Simulation summary

Within PBEsol, the Mg_Ag defect in rhombohedral Y2CoAgSb2 (space group #160) (1 in 4) is found to have a lattice constant a of 4.561 Å, a lattice constant c of 22.46 Å, a mean distance from the doped site to its 8 nearest neighbours of 2.915 Å and a change in volume per atom of 1.062 %.
Sb substituting for Si in β-Si3N4 (space group P63/m) (1 in 12) was studied in vdW-DF-C09 (remark: doubtful: it includes the strain energy of another functional's geometry), where its substitution energy equals 7.29 eV.
Within HSE06@PBE, a (0001) film of MgO (about 11 Å thick) is found to have a calculated smallest direct gap of 4.930 eV.
Measurements on Ta (Im-3m) find a volume of 18.01 Å³/atom (diffraction). bcc tantalum was studied in r2SCAN, where its volume equals 18.1 Å³/atom.
Within PBE, the (110) surface of ScCoTe (space group F-43m) (10.7 Å film) is found to have an electron affinity of 3.39 eV.
Within PW91, cubic ordered PbTe0.25S0.75 (space group #221) is found to have a volume of 29.3 Å³/atom.
monoclinic Ge3Sn2SiN8 (space group #6) was studied in PET-OMat-S (machine-learned potential), where its energy of formation equals -0.11 eV/atom.
When GeS (Pnma) is measured, the electron affinity is 4.11 eV (photoemission ionisation energy minus band gap). Within rev-vdW-DF2, a sheet of orthorhombic GeS (space group Pnma) (4 layers) is found to have an electron affinity of 3.82 eV.
Co4NiPt2Cu5 (space group Pmm2) was studied in PBE, where its density of states within about 0.4 eV of the Fermi level equals 0.996 states/eV per atom, its spin polarisation near the Fermi level equals -57.30 %, its largest spin moment on one atom equals 1.781 μB and its energy of mixing from Co4Ni3Cu5 and Co4Pt3Cu5 in the Pmm2 structure equals -12.14 meV/atom.
monoclinic ZrSnHf2Si2O12 (space group #5) was studied in LDA, where its mean electron mass equals 0.90 m_e.
Ba2TiRuO6 (space group P4/mmm) was studied in AM05 (remark: doubtful: it includes the strain energy of another functional's geometry), where its energy of formation equals -2.42 eV/atom.
Within r2SCAN, orthorhombic In3PAsSb (space group #44) (remark: doubtful: the gap is so narrow that the bands may be crossed or inverted) is found to have a calculated smallest direct gap of 0.094 eV.
Within r2SCAN, the (0 1 0) face of orthorhombic Fe5Co (space group #65) (8.0 Å film) is found to have a work function of 4.92 eV.
The (010) surface of TiIrSi2 (space group Pmc21) (4.6 Å film) was studied in PBEsol, where its surface energy equals 1.71 J/m2.
Within PBEsol, the (0 1 0) face of monoclinic zirconia (space group #14) (5.2 Å film) is found to have an ionization energy of 3.80 eV.
Within LDA, the (11-20) face of hexagonal BeTiB (space group #187) (8.2 Å film) (remark: doubtful: it includes the strain energy of another functional's geometry) is found to have a surface energy of 3.65 J/m2.
A 2D slab of monoclinic HfTiS2Se2 (space group #6) (2 layers) was studied in PBE, where its work function equals 5.50 eV.
Within PBE+D3(BJ), monoclinic Ga2Al2GeO8 (space group #12) is found to have a calculated widest gap near the Fermi level of 2.855 eV and a calculated gap between filled and empty levels of 2.855 eV.
The Mo_i⁰ defect in trigonal TiMoS2Se2 (space group #156) (24-atom cell) was studied in GFN1-xTB (tight binding) (remark: doubtful: it relaxed to a cell whose proportions differ from the given one's by over 8%), where its density of states within about 0.4 eV of the Fermi level equals 0.686 states/eV per atom.
orthorhombic Hf2TiZrO8 (space group #38) was studied in vdW-DF-cx (remark: doubtful: it includes the strain energy of another functional's geometry), where its energy of mixing from Hf3ZrO8 and Ti3ZrO8 in the Amm2 structure equals 21.40 meV/atom.
O substituting for N (next to 2 Ti and 4 Zr) in ZrTiN (space group Cmmm) (12.5% O) was studied in PBE, where its density of states within about 0.4 eV of the Fermi level equals 0.557 states/eV per atom.
The C_i⁰ defect in tetragonal Sr2TiNbO6 (space group #123) (30-atom cell) was studied in PBEsol, where its density of states within about 0.4 eV of the Fermi level equals 0.155 states/eV per atom.
The (11-20) face of trigonal Ga2NP (space group #156) (7.0 Å film) was studied in r2SCAN, where its surface energy equals 0.41 J/m2.
Within LAK, a 2D slab of InGaSSe (remark: doubtful) is found to have an ionization energy of 6.13 eV.
The (0 1 0) face of monoclinic Sb2SSeTe (space group #11) (4.1 Å film) was studied in HSEsol, where its calculated band gap equals 2.34 eV.
cubic gallane (space group #227) was studied in PBE, where its bulk modulus equals 32 GPa.
Within LDA, the (010) surface of KYAl8 (space group C2/m) (8.6 Å film) is found to have a surface energy of 0.94 J/m2.
Within PBE, a sheet of Ta3SeS5 (remark: doubtful) is found to have a work function of 4.90 eV.
tetragonal ordered Si0.75Ge0.25 (space group #115) was studied in PBE, where its volume equals 21.1 Å³/atom.
Within PET-OMat-S (machine-learned potential), the (10-11) surface of Hf2P2S (space group P-3m1) (12.4 Å film) is found to have a surface energy of -0.36 J/m2.
The Ba_i⁰ defect in orthorhombic BaThBr6 (space group #51) (32-atom cell, from the pure elements) was studied in rVV10 (remark: doubtful: this method may have relaxed the cell to another structure than the given one), where its defect formation energy equals -0.06 eV.
Within PBEsol, hexagonal close-packed palladium (remark: doubtful) is found to have a density of states within about 0.4 eV of the Fermi level of 1.699 states/eV per atom.